Simulation summary

MoN2F4 (P-1), under 4 GPa pressure / optB88-vdW / volume: 13.3 Å³ per atom
Ga5PAsSb3 (R3m), uniaxially strained by +1.5% along [11-20] / PBE0 / volume: 26.1 Å³ per atom
RbTaF6 (Fm-3m) / SCAN / volume: 25.7 Å³ per atom
MgIn2ZnF6 (Fm-3m) / LDA / volume: 13.2 Å³ per atom
SrSnN (P4/nmm) / HSE12s / volume: 20.8 Å³ per atom
ZrGeO4 (Cmmm) / PBEsol / volume: 11.1 Å³ per atom [lab value: ZrGeO4 (I41/a): volume = 10.41 Å³/atom (diffraction)]
BaCdCu2O4 (Cmmm) / r2SCAN+rVV10 / volume: 15.6 Å³ per atom
3R-MoSSe, ε_biax = -0.75% in the (0001) plane / r2SCAN+D3(BJ) / volume: 18.9 Å³ per atom
PbSi4C3Ge2 (Cm) / r2SCAN / volume: 15.3 Å³ per atom
YZn3Al2 (P6/mmm) / PET-OMat-S (machine-learned potential) / volume: 17.9 Å³ per atom
Rb2KTeH (P4/mmm), uniaxially strained by +3% along [100] / SevenNet-l3i5 (machine-learned potential) / volume: 36.5 Å³ per atom
PdNiSn4 (P4/mmm) / TM / volume: 20.9 Å³ per atom
In5As2PSO2 (Pmm2) / N12 / volume: 25.5 Å³ per atom
KAlF2Cl2 (P4/mmm) / PET-OMat-S (machine-learned potential) / volume: 18.9 Å³ per atom
Sc2AlGaN4 (C2/m) / vdW-DF3-opt2 / volume: 10.1 Å³ per atom
rhombohedral KNbO3, ε_biax = +2% in the (11-20) plane / r2SCAN+D3(BJ) / volume: 13.2 Å³ per atom [lab value: unstrained KNbO3 (P4mm): volume = 12.98 Å³/atom (diffraction)]
VGeBi (I4mm) / HSE06 / volume: 19.0 Å³ per atom
CuBiO2 (C2/m) / PBEsol0 / volume: 16.8 Å³ per atom
Ti6P (P-31m) / r2SCAN / volume: 17.7 Å³ per atom
Si2SnGe (Cc) / HSEsol / volume: 23.4 Å³ per atom
In3AlP2N2 (Cmm2) / r2SCAN / volume: 18.7 Å³ per atom
Zr4InGeN2 (P-6m2) / HSE06 / volume: 16.5 Å³ per atom
Rh2Cu3 (R-3m) / LAK / volume: 14.4 Å³ per atom
Y2PdAg (P4/mmm), ε_biax = +1% in the (110) plane / optB88-vdW / volume: 23.0 Å³ per atom
KNaCaSn (F-43m) / BLYP+D3(BJ) / volume: 27.9 Å³ per atom
TiCu2Al3 (P4/mmm) / vdW-DF-cx / volume: 14.0 Å³ per atom
KBiSeTe (R3m) / LDA / volume: 31.3 Å³ per atom
MgAl (Pm-3m) / SevenNet-l3i5 (machine-learned potential) / volume: 19.4 Å³ per atom
chalcopyrite CuAlSe2 (I-42d) / r2SCAN / volume: 21.6 Å³ per atom [lab value: volume = 21.54 Å³/atom (diffraction)]
Lu3Ru2In (P4/mmm) / r2SCAN+SOC / volume: 20.3 Å³ per atom
Hg3ZnSe4 (R3m) / vdW-DF3-opt1 / volume: 27.6 Å³ per atom
Y2SnMoO8 (I-4) / PBEsol / volume: 12.3 Å³ per atom